We ran r²SCAN+rVV10 on NaBiZr2O6 (space group R3) and found that its electron band mass is 0.65 m_0. When cubic K2BiNbO6 (space group Fm-3m) is calculated with DFT (r2SCAN), the E_f is -1.97 eV/atom. We ran DFT (PBE) on tetragonal V2HF (space group P-4m2) (using the Ti2HF cell parameters) and found that its mean nearest-neighbor separation is 1.872 Å and its ⟨d_NN⟩ (V site, 2-fold coordination) is 1.737 Å. When SnSi4Ge5 (space group I-4) (-0.5% uniaxial strain along [001]) is calculated with DFT (r2SCAN), the a-axis length is 8.941 Å, the unit-cell parameter c is 5.627 Å, the crystallographic density D_x is 4.387 g/cm³, the mean nearest-neighbor separation is 2.421 Å, the minimum distance from Si to its nearest neighbors is 2.397 Å and the longest Si bond length in the first coordination shell is 2.419 Å. When YLaCl6 (space group P-6) (+1% biaxial strain in the (0001) plane) is calculated with PET-OMat-S+D3(BJ) (machine-learned potential), the atomic volume is 24.9 Å3/atom. When 2H-WS2 (-2.25% uniaxial strain parallel to [11-20]) is calculated with HSE06@PBE, the calculated electronic band gap is 1.50 eV. As measured, WS2 (layered van der Waals crystal, P63/mmc) has a band gap of 1.4 eV (300 K, ionic liquid-gated ambipolar transistor transfer curves). We ran DFT-LDA on B4 ZnO and found that its atomic volume is 11.3 Å3/atom. Measurements on ZnO (P63mc) find a volume of 11.90 Å³/atom (293 K, diffraction). When tetragonal Cs2AgInBr6 (space group P4/mmm) is calculated with DFT (PBEsol), the atomic volume is 32.9 Å3/atom. We ran DFT (PBEsol) on hexagonal Mg2Sc (space group P6_3/mmc) (using the Mg2Y cell parameters) and found that its mean nearest-neighbor separation is 3.297 Å and its ⟨d_NN⟩ (Sc site, 12-fold coordination) is 3.305 Å. When CdI2-type SnSe2 (+2% (0001) biaxial strain) is calculated with HSE06+D3(BJ), the calculated direct band gap is 1.012 eV. In experiments on unstrained SnSe2 (CdI2 type, P-3m1), the smallest direct gap is 1.62 eV (single crystal, 300 K, forbidden direct transitions, optical absorption edge). When trigonal Ba3MgNb2O9 (space group P-3m1) is calculated with r²SCAN+rVV10, the electron band mass is 0.79 m_0. When hexagonal Si2CGe (space group P6_3mc) is calculated with PET-OMat-S (machine-learned potential), the E_f is 0.34 eV/atom.